First-principles data

formula	space group	case	functional	result	experiment
CeAg2In	Fm-3m	-	PBEsol	lattice parameter a 6.997 Å; mass density 9.127 g/cm³; mean NN distance 3.030 Å	a = 7.108 Å (diffraction)
chlorine monofluoride (ClF)	P2₁/c	under 4.5 GPa	HSE06+D3	lattice parameter a 5.962 Å; unit cell dimension b 3.736 Å; unit-cell parameter c 5.939 Å; mass density 2.818 g/cm³; mean NN distance 1.626 Å; shortest Cl–X distance (X in the first shell) 1.626 Å	-
Na₂HfWO₆	R3̄	-	r²SCAN	lattice parameter a 5.515 Å; unit-cell parameter c 13.64 Å; mass density 6.995 g/cm³; mean NN distance 2.024 Å	-
sodalite-type tetracalcium trialuminate	-	-	HSE06	lattice parameter a 8.798 Å; mass density 2.585 g/cm³; mean NN distance 1.868 Å	a = 8.86 Å (sodalite type, single crystal, X-ray diffraction), density 2.5 g/cm³ (sodalite type, single crystal, directly measured density)
copper zinc silicon sulfide (Cu₂ZnSiS₄)	Pc	under biaxial strain of +1.2% in the (100) plane	r²SCAN	lattice parameter a 6.112 Å; unit cell dimension b 6.445 Å; unit-cell parameter c 9.688 Å; mass density 3.985 g/cm³; mean NN distance 2.208 Å; shortest Cu–X distance (X in the first shell) 2.286 Å	Cu2ZnSiS4 (Pc): a = 6.134 Å (synchrotron powder X-ray diffraction, on the paper's own axes); unstrained Cu2ZnSiS4 (α, orthorhombic): density 3.964 g/cm³ (X-ray density)
ScAgO₂	P6₃/mmc	under biaxial strain of +0.5% in the (0001) plane	PBEsol	lattice parameter a 3.205 Å; unit-cell parameter c 12.27 Å; mass density 5.625 g/cm³; mean NN distance 2.069 Å; shortest O–X distance (X in the first shell) 2.056 Å; first-shell O bond distance (max.) 2.108 Å	-
CuCoS2	P21/m	-	r²SCAN	lattice parameter a 5.817 Å; unit cell dimension b 3.355 Å; unit-cell parameter c 6.849 Å; mass density 4.836 g/cm³; mean NN distance 2.171 Å; cell angle beta (conventional cell) 106.5 deg	-
PbSc2RuO6	R3	+1% biaxial strain in the (0001) plane	r²SCAN	lattice parameter a 5.534 Å; unit-cell parameter c 14.47 Å; mass density 6.415 g/cm³; mean NN distance 2.068 Å; shortest Pb–X distance (X in the first shell) 2.378 Å; first-shell Pb bond distance (max.) 2.378 Å	-